First-principles data

Task: estimate the HSE06 result for Sc4BiTe3 (space group Cmmm).
Answer: bulk modulus 69 GPa

Task: estimate the PBEsol result for Fe₄Co₃ (space group I4/mmm, #139).
Answer: density of states within about 0.2 eV of the Fermi level 0.743 states/eV per atom, spin polarisation near the Fermi level -58.52 %, shear modulus (Hill average) 99.54 GPa, Young's modulus (Hill average) 258.8 GPa, elastic constant C11 294.8 GPa and elastic constant C12 181.7 GPa

Q: What does HSEsol give for a two-dimensional crystal of CuB₂C₈N₈ (space group C2/m, #12) (1 ML)?
A: The largest spin moment on one atom is 0.801 μB.

Task: estimate the r2SCAN result for In₃Ga₃AsSb₅ (space group Cm, #8).
Answer: lattice constant a 14.77 Å, lattice constant b 4.439 Å and lattice constant c 12.54 Å

Task: estimate the r2SCAN result for zinc blende MgTe.
Answer: calculated widest gap near the Fermi level 3.106 eV and calculated gap between filled and empty levels 3.106 eV
When MgTe (F-43m) is measured, the band gap is 3.6 eV.

Q: What does LDA give for Bi₂Sb₂Ga₂Te₉ (space group C2/m, #12) (remark: doubtful: the average over energy may be far from the value at the Fermi level itself, and can even change the other way)?
A: The density of states within about 0.4 eV of the Fermi level is 0.317 states/eV per atom.

Task: estimate the PBEsol result for a (110)-oriented surface of Mg₂Sc₂MnS₆ (space group C2/m, #12) (slab thickness = 10.4 Å).
Answer: net magnetic moment 0.45 μB/atom

Task: estimate the LDA result for a (11-20)-oriented surface of NiCu₂Al (space group R3m, #160) (slab thickness = 7.9 Å).
Answer: density of states within about 0.2 eV of the Fermi level 0.491 states/eV per atom